Calculated properties

[r2SCAN] tetragonal K5AgO2Po in P4/mmm, tetragonal (remark: doubtful): electron band mass = 0.55 mₑ
[HSE06] W10O29 in P2/m, +2.4% shear strain between [001] and [010] (remark: doubtful: the cell isn't fully relaxed): calculated Eg = 0.00 eV
[SevenNet-0 (machine-learned potential)] orthorhombic Sc6IrCo5 in Cmmm, orthorhombic (remark: without LO-TO splitting): ω_max(Γ) = 261 cm^-1
[PET-OMAD-S (machine-learned potential)] rock salt calcium oxide, uniaxial strain ε = -2.4% along [110]: volume per atom = 13.3 Å3/atom [measured: unstrained CaO (Fm-3m): volume = 13.94 Å³/atom (298 K, diffraction)]
[HSE06] orthorhombic GaVS4 in Pnc2, orthorhombic (remark: doubtful: this method may have relaxed the cell to another structure than the given one): calculated direct band gap = 0.744 eV
[rev-vdW-DF2] Al4Te4BrClI2 in P1: volume per atom = 34.9 Å3/atom
[LDA] cubic Sc3Sn in Pm-3m, cubic: near-Fermi-level density of states (DOS, window half-width ≈ 0.2 eV) = 1.836 states/eV per atom, average vF = 1.990 10⁵ m/s, GH = 34.85 GPa, aggregate Young's modulus Y (VRH) = 90.76 GPa, single-crystal elastic constant C11 = 107.4 GPa, single-crystal elastic constant C12 = 61.05 GPa
[rSCAN] orthorhombic WZrSe4 in Cmm2, orthorhombic (remark: doubtful: it includes the strain energy of another functional's geometry): formation energy from the elements = -0.90 eV per atom